Task: estimate the rev-vdW-DF2 result for Pt3TeSe5 [P31m] (-3% uniaxial strain along [11-20]).
Answer: unit-cell parameter a 6.644 Å, cell parameter along the c axis 5.126 Å, crystallographic density D_x 9.587 g/cc, ⟨d_NN⟩ 2.542 Å, shortest Se nearest-neighbour distance 2.522 Å and longest center-to-vertex distance in the Se coordination polyhedron 2.564 Å

Q: What does vdW-DF2 give for Ti3HfSe8 [Cmmm, no. 65]?
A: The maximum atom-resolved spin moment is 0.479 Bohr magnetons.

Q: What does PBE give for TiNiLa2O6 [P4/mmm, no. 123] (on the lattice of La2NiHfO6)?
A: The magnetization M is 0.13 μ_B/atom.

Task: estimate the SevenNet-l3i5 (machine-learned potential) result for ZnInAs [F-43m, no. 216] (remark: without LO-TO splitting).
Answer: ω_max(Γ) 110 1/cm

Q: What does PBE give for orthorhombic tridymite (silica) [C222_1, no. 20] (+3% biaxial strain in the (100) plane, other dimensions held)?
A: The effective mass of electrons is 0.57 m_0.
In the lab, SiO2 (amorphous) shows an electron mass of 0.5 m_e (film, tunnelling effective mass, thermally grown thin oxide, Fowler-Nordheim tunnelling).

Q: What does mBJ give for HfGeSi2O8 [I-4m2]?
A: The effective mass of electrons is 0.46 m_0.

Task: estimate the r2SCAN+D3(BJ) result for Se [Pmma] (+3% biaxial strain in the (001) plane, other dimensions held).
Answer: density of states within about 0.2 eV of the Fermi energy 0.500 states/eV per atom, Fermi velocity averaged over the Fermi surface 9.517 10⁵ m/s and direction-averaged in-plane stress σ_ip (positive for tension) 4.147 GPa

Task: estimate the PW91 result for hafnium silicate (HfSiO4) [Cmmm, no. 65] (at 6 GPa).
Answer: mean atomic volume 10.1 A^3/atom
Experiment gives HfSiO4 (I41/amd) at ambient pressure a volume of 10.73 Å³/atom (diffraction).

Q: What does PW91 give for a 2D slab of Ti3ZrTe4P2?
A: The calculated band gap is 0.00 eV.

Task: estimate the LDA result for Ti2PbSrO6 [Pmm2, no. 25] (remark: doubtful: it includes the strain energy of another functional's geometry).
Answer: formation enthalpy -3.13 eV/atom

Task: estimate the revPBE+D3(BJ) result for GaInSTe [Pmn2_1, no. 31].
Answer: m_h* (harmonic average over directions) 0.369 m_0

Q: What does PBEsol give for silicon carbide (SiC) [P6_3/mmc, no. 194] (remark: doubtful: it includes the strain energy of another functional's geometry)?
A: The formation enthalpy is 0.44 eV/atom.
When SiC (cubic, beta, F-43m) is measured, the formation enthalpy is -65.3 kJ/mol, or -0.338 eV/atom (298.15 K).

Q: What does MACE-MPA-0 (machine-learned potential) give for BiAgZn2O4 [Pmc2_1, no. 26]?
A: The lowest optical phonon frequency at Γ (imaginary shown as negative) is 18.32 1/cm.

Task: estimate the PET-OMat-S (machine-learned potential) result for Cd5SnS2Se4 [P3m1] (remark: without LO-TO splitting).
Answer: ω_max(Γ) 259 1/cm

Q: What does optB88-vdW give for CrMoN2 [P-3m1] (-2.25% biaxial strain in the (11-20) plane, other dimensions held) (remark: doubtful)?
A: The density of states within about 0.2 eV of the Fermi energy is 0.636 states/eV per atom and the Fermi velocity averaged over the Fermi surface is 4.551 10⁵ m/s.

Q: What does r²SCAN give for Heusler InCo2Fe (at 9 GPa)?
A: The magnetization M is 1.33 μ_B/atom.